PET-OMat-S (machine-learned potential) run on AgCrSSe in R3m, No. 160 finished: average volume per atom = 20.0 A^3/atom
PBE run on ordered Na0.8Li0.2F in I4/mmm, No. 139, biaxial ε∥ = -1%, (001) plane finished: average volume per atom = 12.0 A^3/atom
PBEsol+D3 run on ordered AlSe0.75S0.25 in P3m1, No. 156, biaxial ε∥ = -0.5%, (0001) plane finished: average volume per atom = 23.4 A^3/atom
PET-OMAD-S (machine-learned potential) run on Al2NP in P3m1, +2.4% uniaxial strain along [1-100] finished: average volume per atom = 15.1 A^3/atom
SevenNet-0 (machine-learned potential) run on Ca2LaNbO6 in Pmm2, No. 25 finished: average volume per atom = 17.8 A^3/atom
r2SCAN run on Nd2CuO4-type La2PdO4 finished: average volume per atom = 14.8 A^3/atom; vs experimental value: volume 14.82 Å³/atom (diffraction)
PET-OMat-S (machine-learned potential) run on NaCsSe in P4/nmm finished: average volume per atom = 41.0 A^3/atom; vs experimental value: volume 33.56 Å³/atom (diffraction)
optB88-vdW run on PtNiGe2 in P2_1/m, No. 11, biaxial ε∥ = -0.75%, (001) plane finished: average volume per atom = 15.6 A^3/atom
GFN1-xTB (tight binding) run on rocksalt BN finished: average volume per atom = 5.5 A^3/atom; vs experimental value: BN (F-43m): volume 5.91 Å³/atom (diffraction)
PBEsol run on Co2FeAl in Fm-3m finished: average volume per atom = 11.1 A^3/atom
MACE-MPA-0 (machine-learned potential) run on ordered PbHf0.5Zr0.5O3 in P4/mmm, No. 123 finished: average volume per atom = 14.6 A^3/atom
LDA run on wurtzite InAs in P63mc finished: average volume per atom = 27.2 A^3/atom; vs experimental value: InAs (F-43m): volume 27.79 Å³/atom (diffraction)
r2SCAN run on cubic GeTe in Fm-3m, No. 225 finished: average volume per atom = 26.6 A^3/atom; vs experimental value: volume 26.81 Å³/atom (diffraction)
PBE run on ordered Sn0.125Si0.375Ge0.5 in Amm2, No. 38, biaxial ε∥ = -1%, (010) plane finished: average volume per atom = 23.5 A^3/atom
r2SCAN run on wurtzite ZnTe finished: average volume per atom = 28.6 A^3/atom; vs experimental value: volume 27.59 Å³/atom (diffraction)
MEAM (force field) run on MnFe2Ni in C2/m, No. 12 finished: average volume per atom = 11.8 A^3/atom
PBEsol run on GaVC2 in Cm, No. 8 finished: average volume per atom = 11.8 A^3/atom
SevenNet-0 (machine-learned potential) run on Pb2SnTiO6 in P4/mmm, No. 123, at 12 GPa finished: average volume per atom = 12.5 A^3/atom
PET-OMAD-S (machine-learned potential) run on HfZr2TaSe8 in R3m, at 4 GPa finished: average volume per atom = 19.7 A^3/atom
PBEsol run on VNbO4 in Cmmm, +3% biaxial strain in the (010) plane finished: average volume per atom = 11.3 A^3/atom
PET-OMat-S (machine-learned potential) run on Cu12Sn3Sb in Pmm2, +1.5% biaxial strain in the (001) plane finished: average volume per atom = 14.7 A^3/atom
PBEsol run on MoSn in P63mc finished: average volume per atom = 22.1 A^3/atom
PET-OMAD-S (machine-learned potential) run on GaS in I4/mcm, No. 140 finished: average volume per atom = 19.9 A^3/atom; vs experimental value: GaS (P63/mmc): volume 21.57 Å³/atom (diffraction)
PBE run on Sc2Zn2CP2 in P-6m2, No. 187, biaxial ε∥ = -1.2%, (0001) plane finished: average volume per atom = 16.8 A^3/atom